Computed values

- CuPbBi2 [P4/mmm]: DFT (PBEsol) density of states within about 0.2 eV of the Fermi energy 0.477 states/eV per atom, mean Fermi velocity ⟨v<sub>F</sub>⟩ 9.361 10⁵ m/s
- hafnium titanium oxide (Hf<sub>2</sub>TiO<sub>6</sub>) [Immm]: DFT (PBE) atomic volume 10.4 Å³ per atom
- As2 Ga6 P1 Sb3 [P3m1]: DFT (PBEsol) atomic volume 25.1 Å³ per atom
- barium scandium tantalum oxide (Ba<sub>2</sub>ScTaO<sub>6</sub>) [Amm2]: DFT (PBEsol) (remark: doubtful) hole effective mass m<sub>h</sub>* harmonically averaged over directions 1.594 m_e
- umangite (Cu<sub>3</sub>Se<sub>2</sub>): PET-OMat-S (machine-learned potential) atomic volume 17.7 Å³ per atom; vs expt.: volume = 17.56 Å³/atom (diffraction)
- intermetallic FeTi [Pm-3m]: DFT (PBEsol) density ρ 6.969 g cm⁻³, average nearest-neighbor distance 2.523 Å, unit-cell parameter a 2.913 Å, ⟨d⟩ from the Fe site to its 8 NNs 2.523 Å; vs expt.: density = 6.5 g/cm³ (298 K, as-cast), a = 2.976 Å (superlattice lines not definitely detectable, X-ray diffraction)
- Al4P2AsSb [P-42m], -3.6% uniaxial strain along [110]: DFT (PBE) (remark: without LO-TO splitting) maximum zone-center phonon frequency (no LO-TO splitting) 401 cm⁻¹
- C1 N1 Zr2 [R-3m]: DFT (PBE) density ρ 6.902 g cm⁻³, unit-cell parameter a 3.284 Å, ⟨d⟩ from the Zr site to its 6 NNs 2.323 Å